DFT results

crystal  symmetry  case  method  remark  highest optical phonon frequency at Γ [cm^-1]  experiment
Sc2O3  P63/mmc  on the lattice of In2O3  HSE06 hybrid DFT  without LO-TO splitting  606  unstrained Sc2O3 (Ia-3): highest zone-centre phonon = 669 cm⁻¹ (powder, Raman)